First-principles data

DFT (PBEsol) gives BCU [#63] a cell volume per atom of 11.5 Å³/atom.
SevenNet-0 (machine-learned potential) predicts that CaPt2ScTi [#119] has a cell volume per atom of 21.7 Å³/atom.
DFT (PBEsol) predicts that B6HfV2 [#191] has a cell volume per atom of 8.4 Å³/atom.
r2SCAN meta-GGA gives Sr2CuO3 [Immm] a cell volume per atom of 14.6 Å³/atom. As measured, Sr2CuO3 (Immm) has a volume of 14.54 Å³/atom (diffraction).
r2SCAN meta-GGA gives PtZn3 [#139] a cell volume per atom of 14.0 Å³/atom.
r2SCAN meta-GGA gives Ag3AuCs6I2 [#5] a cell volume per atom of 55.5 Å³/atom.
r2SCAN meta-GGA predicts that Cd2EuSb2 [#164] has a cell volume per atom of 29.9 Å³/atom.
r2SCAN meta-GGA predicts that YB2C [Pbam] has a cell volume per atom of 10.8 Å³/atom.
PET-OMat-S (machine-learned potential) gives Zr2TeSe [Amm2] a cell volume per atom of 22.1 Å³/atom.
EAM (force field) predicts that CoNiPdPt2 [#99] has a cell volume per atom of 13.2 Å³/atom.
r2SCAN meta-GGA gives K5LiSb2 [#166] a cell volume per atom of 37.6 Å³/atom.
BEEF-vdW gives In6Bi2SbSe3 [C2/m] a cell volume per atom of 29.5 Å³/atom.